First-principles data

At the RPA level, quartz-type germanium dioxide (based on the r2SCAN crystal structure) shows a formation energy of -1.8 eV per atom. When GeO2 (P3121) is measured, the formation enthalpy is -132.3 kcal/mol (hexagonal, α-quartz type, 298 K).

At the r²SCAN+D4 level, m-hafnium oxide shows a calculated band gap of 4.6 eV. Measurements on HfO2 (P21/c) find a band gap of 5.8 eV (monoclinic).

At the PBEsol level, CdCl2-type cobalt chloride shows a formation energy of -0.6 eV per atom. Experiment gives it a formation enthalpy of -77.8 kcal/mol, or -1.12 eV/atom (298 K).

At the MS2 level, cubic osmium diselenide (OsSe$_2$) [Pa$\bar{3}$, No. 205] shows a formation energy of -0.2 eV per atom. In the lab, it shows a formation enthalpy of -120.1 kJ/mol, or -0.4149 eV/atom (298.15 K).

According to optB86b-vdW, niggliite (PtSn) has a formation energy of -0.6 eV per atom. Experimentally, PtSn (P63/mmc) has a formation enthalpy of -117 kJ/mol (give or take 0.022, at 298 K, by direct calorimetry).

At the r²SCAN+rVV10 level, orthorhombic cesium yttrium cadmium selenide (CsYCdSe$_3$) [Cmcm, No. 63] shows a formation energy of -1.6 eV per atom.

At the G₀W₀@r²SCAN level, SrCd2Sb2 [P-3m1] (on the r2SCAN+rVV10 structure) shows a calculated band gap of 0.7 eV.

According to r²SCANh, Mn3O4 [I41/amd] (remark: without LO-TO splitting) has a highest zone-center phonon of 664 cm⁻¹. Experiment gives it a highest zone-centre phonon of 660 cm⁻¹ (tetragonal spinel, single crystal, 300 K, Raman scattering).